DFT results

formula & symmetry & system & functional & remark & result & lab value \\
\hline
Ga$_3$PAs$_2$ & Imm2 & - & DFT-PBE & without LO-TO splitting & highest Γ-point phonon frequency 351 cm^-1 & - \\
CdHgSTe & P3m1 & (0001)-plane biaxial strain: +1.6% & DFT (r2SCAN) & without LO-TO splitting & highest Γ-point phonon frequency 252 cm^-1 & - \\
Ge$_3$Hf$_3$N$_8$ & P$\bar{6}$ & - & GLLB-SC & - & hole conductivity effective mass (directional harmonic mean) 1.887 m₀ & - \\
Zr$_3$GeO$_8$ & Pmmm & uniaxial strain ∥ [010]: +3% & PET-MAD-S 1.6+D3(BJ) (machine-learned potential) & - & strain energy per atom 11.58 meV per atom; longitudinal stress in uniaxial tension (+) or compression (−) 10.07 GPa & - \\
NiVAs2 & Pmn21 & -1.6% uniaxial strain along [100] & CHGNet 0.3.0 (machine-learned potential) & - & strain energy per atom 0.359 meV per atom; longitudinal stress in uniaxial tension (+) or compression (−) -0.525 GPa & - \\
sodium tellurate(IV) (Na$_2$TeO$_3$) & Pma2 & uniaxial [100] strain of +1.5%, laterally clamped & DFT-PBEsol & - & hole conductivity effective mass (directional harmonic mean) 1.812 m₀; strain energy per atom 1.048 meV per atom; longitudinal stress in uniaxial tension (+) or compression (−) 1.387 GPa & - \\
cubic hafnium(IV) oxide & Fm$\bar{3}$m & - & DFT (LDA) & - & hole conductivity effective mass (directional harmonic mean) 0.715 m₀ & - \\
hafnium chromium carbide (HfCrC) & P3m1 & - & revPBE & - & mean density of states in a window of roughly ±0.2 eV centred on E$_F$ 0.899 states/eV per atom; average Fermi velocity 2.193 10⁵ m/s; spin polarisation near the Fermi level -25.72 %; largest local spin magnetic moment μ$_{spin}$ 1.075 μB & - \\
metallic silver (Ag) & - & - & DFT-PBEsol & doubtful & mean nearest-neighbour distance 2.865 Å; mean bond length between the Ag site and its 12 nearest neighbours 2.865 Å & - \\
aluminium antimonide (AlSb) & P6$_3$/mmc & - & DFT-PBEsol & - & ρ 5.341 g/cm3; mean nearest-neighbour distance 2.849 Å; cell parameter a 4.061 Å; unit-cell edge length c 6.474 Å; shortest Al nearest-neighbor distance 2.849 Å & AlSb (F-43m): density 4.26 g/cm³ (300 K) \\
ordered MoSe$_{1.5}$Te$_{0.5}$ & P3m1 & at p = 4 GPa & rev-vdW-DF2 & - & mean atomic volume 20.1 Å³ per atom & - \\
ordered MoS$_{1.5}$Se$_{0.5}$ & P3m1 & - & PBE+D3(BJ) & without LO-TO splitting & highest Γ-point phonon frequency 461 cm^-1 & - \\
rock-salt SnTe & Fm-3m & - & DFT-PBE & - & mean atomic volume 32.8 Å³ per atom & volume 31.11 Å³/atom (diffraction) \\
CaZnSeTe & R3m & - & DFT-PBE & - & mean atomic volume 26.0 Å³ per atom & - \\
cobalt nickel silicide (CoNi$_2$Si$_6$) & I4/mmm & (110)-plane biaxial strain: +1% & DFT (r2SCAN) & - & computed electronic band gap 0.00 eV & - \\
ordered Hf$_{0.5}$Ti$_{0.5}$S$_2$ & P2$_1$/m & - & MACE-MPA-0 (machine-learned potential) & - & lowest optical phonon frequency at Γ (imaginary shown as negative) 54.57 cm^-1 & - \\
GeSSe & P3m1 & - & PET-MAD-S 1.6+D3(BJ) (machine-learned potential) & - & mean atomic volume 21.2 Å³ per atom & - \\
beta-gallium monosulfide & - & - & DFT (LDA) & - & mean atomic volume 20.8 Å³ per atom & volume 21.57 Å³/atom (diffraction) \\
ordered W$_{0.5}$Mo$_{0.5}$N & P3m1 & - & DFT-PBEsol & - & mean atomic volume 11.6 Å³ per atom & - \\
chromium manganese boride (CrMnB$_8$) & C2/m & - & DFT-PBE & - & magnetization M 0.06 μB/atom & - \\
Ba3SnTi2O9 & P4/mmm & +0.8% uniaxial strain along [001] & DFT-PBE & - & computed electronic band gap 1.72 eV & - \\
strontium hafnium tin oxide (Sr$_3$Hf$_2$SnO$_9$) & P4/mmm & at p = 2.5 GPa & DFT-PBE & - & hole conductivity effective mass (directional harmonic mean) 1.329 m₀ & - \\
titanium niobium oxide (TiNb$_3$O$_8$) & Immm & (001)-plane biaxial strain: -1% & DFT (r2SCAN) & - & mean atomic volume 11.3 Å³ per atom & - \\
ordered Sn$_{0.25}$Si$_{0.75}$ & R3m & uniaxial strain ∥ [0001]: -1.5% & GFN1-xTB (tight binding) & - & lowest optical phonon frequency at Γ (imaginary shown as negative) 52.98 cm^-1 & - \\